rhombohedral elemental antimony, (10-10)-plane biaxial strain: +1% by PBE → average volume per atom 32.9 Å3/atom [experiment: unstrained Sb (R-3m): volume = 30.20 Å³/atom (diffraction)]
alpha-hafnium metal by PBE → average volume per atom 22.4 Å3/atom [experiment: volume = 22.38 Å³/atom (diffraction)]
rhombohedral HfSiC2 in R3m, No. 160 by PBEsol → heat of formation -0.01 eV/atom
cubic SrF2 in Fm-3m, +1.5% biaxial strain in the (110) plane by GW (G₀W₀@PBEsol) → calculated energy gap 10.13 eV
orthorhombic BN (boron nitride) in Fmm2, No. 42 by rev-vdW-DF2 → average volume per atom 9.0 Å3/atom [experiment: BN (F-43m): volume = 5.91 Å³/atom (diffraction)]
trigonal Al2GaP3 in P3m1, No. 156 by LDA → calculated energy gap 1.38 eV
cubic boron monoarsenide, at p = 4 GPa by GW (G₀W₀@PBE) → calculated energy gap 1.74 eV [experiment: BAs (cubic (zinc blende), F-43m) at ambient pressure: band gap = 1.82 eV (single crystal, 300 K, UV-visible absorption)]
scheelite-type NaO4I in I4_1/a, No. 88 by r2SCAN → D_calc 4.296 g/cc [experiment: density = 4174 kg/m³, or 4.174 g/cm³ (tetragonal, 298 K)]
cubic Pb3BaF8 in Pm-3m, No. 221 by PBEsol (remark: doubtful) → static k value 29.5
cubic AlNaSi in F-43m, No. 216 by LDA → calculated energy gap 0.38 eV [experiment: AlNaSi (P4/nmm): band gap = 0 eV (a metal, no gap)]
15R-carborundum by HSEsol → calculated energy gap 2.84 eV [experiment: band gap = 3.02 eV (15R)]
rhombohedral YLiSe2 in R-3m, No. 166 by PBEsol → average volume per atom 22.2 Å3/atom
rhombohedral Zr2CN in R-3m, No. 166 by r2SCAN → average DOS within approximately ±0.2 eV of the Fermi level 0.245 states/eV per atom, average band velocity magnitude at EF 8.542 10⁵ m/s
cubic LiH (lithium hydride) in Fm-3m, No. 225 by HSE06@PBE → calculated minimum vertical band gap 3.977 eV
tetragonal ZnCdTe2 in P-4m2, No. 115 by PBEsol → hole effective mass (harmonic mean over directions) 0.155 m_e, Voigt–Reuss–Hill shear modulus 18.15 GPa, isotropic Young's modulus in the Voigt–Reuss–Hill (VRH) scheme 48.05 GPa, C11 73.58 GPa, C12 24.05 GPa
rhombohedral ZnMgSe2 in R-3m, No. 166 by r2SCAN → average volume per atom 19.6 Å3/atom